Computed values

With r²SCAN, we obtain for Sc2TiAl3 intermetallic in Imma a Neel temperature of 209 K.
With r2SCAN+U, we obtain for Cr2TiO4 in I41/amd an rms atomic displacement of chromium per Cartesian direction at 298 K of 0.093 angstrom, an rms atomic displacement of titanium per Cartesian direction at 298 K of 0.082 angstrom and an rms atomic displacement of oxygen per Cartesian direction at 298 K of 0.104 angstrom.
With HSE06, we obtain for the (001) surface of FeI2 in C2/m (ending in I over Fe, from the bulk band edges) a surface electron affinity of 3.64 eV.
With r²SCAN, we obtain for TiAuZn6 intermetallic in P4/mmm an EFG Vzz (Au) of -4.82 ×10²¹ V/m² and a gold electric field gradient (EFG) asymmetry parameter of 0.00.
With r²SCAN, we obtain for V2MoO6 in P42/mnm a magnon stiffness of 581 meV Å² and an exchange constant A of 10 pJ/m.
Calculations on cubic LaSn3(110)/tetragonal Pb2ZrTiO6(100) [perovskite (110)] with r2SCAN+rVV10 yield an interface dipole Δ of 0.57 eV.
With r2SCAN+rVV10, we obtain for the barium silver nitride BaAgN in C2/m a C44 of 19.2 GPa, a C55 of 20.6 GPa, a C66 of 15.6 GPa, a C15 of 7.5 GPa, a C25 of 3.5 GPa and a C35 of 1.2 GPa.
With r²SCAN, we obtain for CaN in C2/m (at 600 K) a specific-heat-weighted anharmonic phonon linewidth in percent of frequency of 3.8.
With r2SCAN with HSE06 band edges, we obtain for a substitutional Al impurity at the Sn site (AlSn) in strontium tin oxide SrSnO3 in Imma (at the allowed chemical potentials that minimize its formation energy) (remark: further charges may be stable; The perfect crystal gains by a distortion that a defect or a carrier set off in another calculation, so it is probably unstable at 0 K, and these numbers are for the undistorted form) a defect formation energy of the +2 charge state for EF at the valence band edge of 0.22 eV, a defect formation energy of the +1 charge state for EF at the valence band edge of 1.00 eV and a defect formation energy of the 0 charge state for EF at the valence band edge of 1.76 eV.
Calculations on the 193Ir Mössbauer spectrum of Cr2RhIr intermetallic in Cmmm with r²SCAN yield a Mössbauer quadrupole splitting of iridium of -1.29 mm/s, an EFG Vzz (Ir) of -7.74 ×10²¹ V/m² and an iridium electric field gradient (EFG) asymmetry parameter of 0.72.
Calculations on the sodium iridium chloride Na3IrCl6 in P2_1/c with r²SCAN yield an EFG Vzz (Ir) of -1.21 ×10²¹ V/m², an iridium electric field gradient (EFG) asymmetry parameter of 0.63, a magnitude of e²qQ/h at the Ir site of 23.8 MHz and a highest zero-field quadrupole resonance frequency of the Ir nuclei of 12.7 MHz.
Calculations on electrons in Nb3Ru5B2 in P4/mbm with r2SCAN with spin–orbit coupling (remark: The undoped crystal's own electrons and holes change the coefficient by 10 μV/K or more up to 10²¹ per cm³ at 300 K, up to 10²¹ at 600 K and up to 10²¹ at 900 K, and the second set's often at heavier doping and lower temperature too. Those values, of which some even have their sign reversed, hang on the overlap, and on giving electrons and holes the same relaxation time. r2SCAN can close a real gap) yield a S (300 K, doping 1e+21 cm⁻³) of 4 μV/K.
Calculations on the barium zinc germanide BaZnGe in P6_3/mmc with HSE06 with spin–orbit coupling yield an undoped a-axis Seebeck coefficient at 600 K of 6 μV/K.
With r2SCAN+rVV10, we obtain for P-421m BaS3(001) on P42/mnm SnO2(100) a work of separation W_sep of 0.94 J/m^2, a minimum distance across the interface d_min of 2.61 angstrom and an interface dipole Δ of -0.74 eV.
Calculations on a substitutional Mn impurity at the Mo site (MnMo) in bismuth molybdenum oxide Bi2Mo3O12 in P2_1/c (crystallographic site 4e at (0.26, 0.13, 0.8), synthesis conditions most favoring the defect) with r2SCAN with HSE06 band edges yield a defect formation energy of the +1 charge state for EF at the valence band edge of 1.16 eV and a defect formation energy of the 0 charge state for EF at the valence band edge of 2.43 eV.
Calculations on a substitutional As impurity at the Si site (AsSi) in orthorhombic Bi2SiO5 in Cmc2_1 (at the allowed chemical potentials that minimize its formation energy) with r2SCAN with HSE06 band edges yield a midgap formation energy of 0.45 eV.
With r²SCAN, we obtain for Y2AuGe in Amm2 an EFG Vzz (Au) of -10.6 ×10²¹ V/m², a gold electric field gradient (EFG) asymmetry parameter of 0.51, a magnitude of e²qQ/h at the Au site of 141 MHz and a highest zero-field quadrupole resonance frequency of the Au nuclei of 73.3 MHz.
As measured, Cu2Fe2Ge4O13 (P21/m) has a Néel temperature of 39 K (from susceptibility and heat capacity, on a single crystal). With r²SCAN, we obtain for Cu2Fe2Ge4O13 in P21/m a Neel temperature of 67 K, a mean-field critical temperature of 158 K, a Curie–Weiss θ of -183 K, a width of the magnon spectrum of 43 meV, a maximum magnon velocity v_max of 8.0 km s⁻¹ and a lowest spin-wave speed c_min of 3.8 km s⁻¹.
Calculations on beta-CdUO4 with r²SCAN yield a hole polaron effective mass of 12 m_0.
With r2SCAN with spin–orbit coupling, we obtain for HfTiMnIn intermetallic in P4mm a Hf orbital moment for magnetization along the c axis of -0.061 Bohr magnetons, a Mn orbital moment for magnetization along the c axis of 0.002 Bohr magnetons, an In orbital moment for magnetization along the c axis of -0.002 Bohr magnetons, a m_orb(Hf) for M ∥ a of -0.040 Bohr magnetons and a m_orb(Ti) for M ∥ a of -0.038 Bohr magnetons.
With r2SCAN+rVV10, we obtain for BaLaAuSe3 in Cmcm an EFG Vzz (Au) of -9.52 ×10²¹ V/m², a gold electric field gradient (EFG) asymmetry parameter of 0.78, a magnitude of e²qQ/h at the Au site of 126 MHz and a highest zero-field quadrupole resonance frequency of the Au nuclei of 69.0 MHz.
Calculations on Fr2CoCl5 in I4mm with r2SCAN+U+rVV10 yield a modulus of the Co atomic spin moment with SO coupling of 2.08 Bohr magnetons and a total spin magnetic moment with spin-orbit coupling of 2.00 μB per formula unit.
With r2SCAN with HSE06 band edges, we obtain for vanadium on the Al site in aluminum vanadium oxide AlVO4 in P-1 (2i site at (0.25, 0.8, 0.09)) a (+2/+1) defect level above the top of the valence band of 1.57 eV, a (+2/+1) defect level below the bottom of the conduction band of 3.15 eV, a (+1/0) defect level above the top of the valence band of 2.56 eV, a (+1/0) defect level below the bottom of the conduction band of 2.16 eV, a (0/−1) defect level above the top of the valence band of 3.66 eV and a (0/−1) defect level below the bottom of the conduction band of 1.06 eV.
With HSE06, we obtain for the cesium potassium bismuth fluoride CsKBiF6 in P-31c a calculated smallest direct band-gap energy Eg,dir of 1.60 eV and a calculated fundamental gap including spin–orbit effects of 1.58 eV.
Calculations on EuAu intermetallic in Pnma with r²SCAN yield a magnitude of e²qQ/h at the Au site of 169 MHz and a highest zero-field quadrupole resonance frequency of the Au nuclei of 92.0 MHz.
With r²SCAN, we obtain for Sc2Se2S in C2/m a hole polaron effective mass of 0.68 m_0.
Calculations on ordered Ba0.5Sr0.5Sb in P-62m with r2SCAN+rVV10 shifted to the HSE06 gap yield an optical absorption coefficient for vertical transitions at a wavelength of 589 nm of 9.9 per μm.
Calculations on trigonal Co2AlSi2(0001)/cubic Si(111) with r2SCAN+rVV10 (remark: this method failed a lab check: work of separation) yield a work of separation W_sep of 2.65 J/m^2.
With r2SCAN+rVV10 with HSE06 band edges, we obtain for tetragonal BiOI(001) with a cubic RbI(100) overlayer (remark: this method missed its lab check) a conduction band lineup (RbI measured from BiOI) of 3.78 eV.
Calculations on SrCo2Zn9 intermetallic in I4_1/amd with r2SCAN with spin–orbit coupling yield a magnetocrystalline anisotropy K of 0.0054 MJ/m³ and an anisotropy energy E_ani of 0.0031 meV per magnetic atom.
With r²SCAN, we obtain for the sodium platinum selenide NaPt2Se3 in P6_3mc a hole polaron effective mass of 2.3 m_0.
With r2SCAN with HSE06 band edges, we obtain for Pr on Ba's site in Ba2ZnSi2O7 in C2/c (in the growth that favours it most) (remark: further charges may be stable) a midgap formation energy of 0.08 eV.